| compound | space group | case | method | calculated band gap [eV] | observed |
|---|---|---|---|---|---|
| SnSiF6 | R-3 | - | hybrid DFT (HSE06) | 6.11 | - |
| β-beryllium nitride | - | - | hybrid DFT (HSE06) | 4.66 | Be3N2 (Ia-3): band gap = 3.8 eV (film, ellipsometry) |
| CsCuZrSe3 | Cmcm | - | DD-r²SCANH with spin-orbit coupling | 1.13 | - |
| Ba13CaAcBi7In6O42 | R3 | - | r²SCANh | 1.79 | - |
| TiSi5N8 | Pm | - | hybrid DFT (HSE06) | 3.46 | - |
| HfZrSe3S | P3m1 | start: r²SCAN | GW (G0W0 from r²SCAN) | 1.42 | - |
| Mg7Al2W4Mo4N18H2 | P-3m1 | - | hybrid DFT (HSE06) | 0.77 | - |
| silicon monotelluride (SiTe) | R3m | - | hybrid DFT (HSE06) | 0.19 | SiTe (amorphous): optical gap = 1.24 eV (mobility edge to mobility edge transition, pump-probe reflectivity) |
| Ga3SbCl6 | P21 | - | r²SCAN+rVV10 | 3.28 | - |
| Zn2In2O5 | R3m | - | hybrid DFT (HSE06) | 2.47 | Zn2In2O5 (phase not stated): band gap = 2.9 eV (3.6e+20 carriers per cm³) |
| Cs2Ca6Au2PbSb3 | P4mm | - | r²SCAN+rVV10 | 0.00 | - |
| K3Cu3As2S6 | P-1 | - | hybrid DFT (HSE06) | 2.64 | - |
| Cu5Al25TeS39 | P1 | - | hybrid DFT (HSE06) | 2.70 | - |
| In2Ta4O11 | R-3c | - | hybrid DFT (HSE06) | 1.68 | - |
| Cs3VO3(O2) | Cm | - | hybrid DFT (HSE06) | 4.42 | - |
| Bi2Pd3S6 | P-3m1 | - | hybrid DFT (HSE06) | 0.95 | - |